{"formula": "Zr2TiSi3O12", "sg": "P2", "xc": "DFT-HSE06", "computed band-gap energy [eV]": 5.9}
{"formula": "trigonal TaMoS3Te", "sg": "P3m1, trigonal", "case": "bromine at the sulfur position (site 3 of 3), sublattice concentration 1/12", "xc": "RPBE", "N(E) within ~0.4 eV of EF [states/eV per atom]": 0.268}
{"formula": "rhombohedral WSTe", "sg": "R3m, rhombohedral", "xc": "rev-vdW-DF2", "computed minimum direct band gap [eV]": 1.518}
{"formula": "monoclinic NaOH", "sg": "P21/m, monoclinic", "xc": "HSE06@PBE", "computed band-gap energy [eV]": 4.8}
{"formula": "orthorhombic AgNO2", "sg": "Imm2, orthorhombic", "case": "two-dimensional structure, 1-layer slab", "xc": "r2SCAN+D3(BJ)", "EA [eV]": 5.2}
{"formula": "hexagonal NbSiC2", "sg": "P63mc, hexagonal", "xc": "SevenNet-0 (machine-learned potential)", "remark": "doubtful: it relaxed to a cell whose proportions differ from the given one's by over 8%", "softest optical mode frequency at q = 0 (negative if unstable) [cm-1]": 85.53}
{"formula": "Mg2ZnO3", "sg": "I4/mmm", "case": "(001) surface, 12.7 Å film", "xc": "PBE0@PBE", "computed band-gap energy [eV]": 4.8}
{"formula": "β-Si3N4", "sg": "P63/m", "case": "C substituting for N (site 1 of 2), 1 in 24", "xc": "r2SCAN+rVV10", "ΔE_sub [eV]": 3.7}
{"formula": "tetragonal Sr2TiSnO6(100) surface", "sg": "I4/m, tetragonal", "case": "film thickness 5.6 Å", "xc": "DFT-PBE", "computed minimum direct band gap [eV]": 3.000}
{"formula": "Ba2Ag2CS", "sg": "P-6m2", "case": "neutral S interstitial, 24-atom cell, from the pure elements", "xc": "MACE-MPA-0 (machine-learned potential)", "ΔEf [eV]": 2.0}
{"formula": "orthorhombic TiSi", "sg": "Cmmm, orthorhombic", "xc": "DFT-PBE", "cell volume per atom [A^3/atom]": 15}
{"formula": "trigonal CaAl2PbSi(11-20) surface", "sg": "P3m1, trigonal", "case": "film thickness 6.5 Å", "xc": "DFT-PBEsol", "remark": "doubtful: the gap is so narrow that the bands may be crossed or inverted", "computed band-gap energy [eV]": 0.0}
{"formula": "trigonal HfPt3Se4Te4", "sg": "P3m1, trigonal", "case": "two-dimensional structure, 2 ML", "xc": "r2SCAN+D3(BJ)", "remark": "doubtful", "EA [eV]": 5.5}
{"formula": "monoclinic ordered Hf0.5Ti0.5Si(010) surface", "sg": "P21/m, monoclinic", "case": "film thickness 3.7 Å", "xc": "DFT-PBEsol", "electron work function [eV]": 4.2}
{"formula": "monoclinic ordered Bi2Se0.5S2.5", "sg": "Pm, monoclinic", "case": "two-dimensional structure, 3 ML", "xc": "HSE06@PBE", "remark": "doubtful", "ionization potential (IP) [eV]": 5.8}
{"formula": "W3Au", "sg": "Fm-3m", "xc": "PET-OMat-S (machine-learned potential)", "E_form [eV atom⁻¹]": 0.5}
{"formula": "orthorhombic PtCuO2(110) surface", "sg": "Pmna, orthorhombic", "case": "film thickness 9.9 Å", "xc": "DFT-r2SCAN", "N(E) within ~0.2 eV of EF [states/eV per atom]": 0.578}
{"formula": "orthorhombic Al2Cu", "sg": "Immm, orthorhombic", "measured": "Al2Cu (I4/mcm): volume = 14.96 Å³/atom (diffraction)", "xc": "EAM (force field)", "remark": "doubtful: it relaxed to a cell whose proportions differ from the given one's by over 8%", "cell volume per atom [A^3/atom]": 14}
{"formula": "C", "case": "silicon on a lattice site in a sheet, sublattice concentration 1/32", "xc": "RPBE", "remark": "doubtful", "ionization potential (IP) [eV]": 4.2}
{"formula": "GaSe", "case": "neutral Se vacancy (site 2 of 3) in a sheet, 36-atom cell", "xc": "DFT-PBEsol", "EA [eV]": 4.2}
{"formula": "fluorite-type CoSi2(110) surface", "case": "film thickness 9.4 Å", "measured": "CoSi2 (Fm-3m): work function = 4.77 eV (photoemission in ultrahigh vacuum)", "xc": "DFT (LDA)", "electron work function [eV]": 5.1}
{"formula": "monoclinic Hf2Ta3C5", "sg": "C2/m, monoclinic", "case": "neutral carbon vacancy (site 1 of 3), 30-atom supercell, elemental reference states", "xc": "PET-MAD-S 1.6 (machine-learned potential)", "ΔEf [eV]": 1.0}
{"formula": "cubic HfMo2", "sg": "Fd-3m, cubic", "case": "scandium at the hafnium position, dopant: Sc, 25%", "xc": "DFT-r2SCAN", "lattice constant a [Å]": 7.553, "average distance from the impurity site to the 16 nearest atoms [Å]": 3.169, "volumetric strain based on volume per atom [%]": 0.159}
{"formula": "α-Ti", "sg": "P63/mmc, hexagonal", "xc": "DFT-PBE", "N(E) within ~0.2 eV of EF [states/eV per atom]": 1.083, "average vF [10⁵ m/s]": 2.727}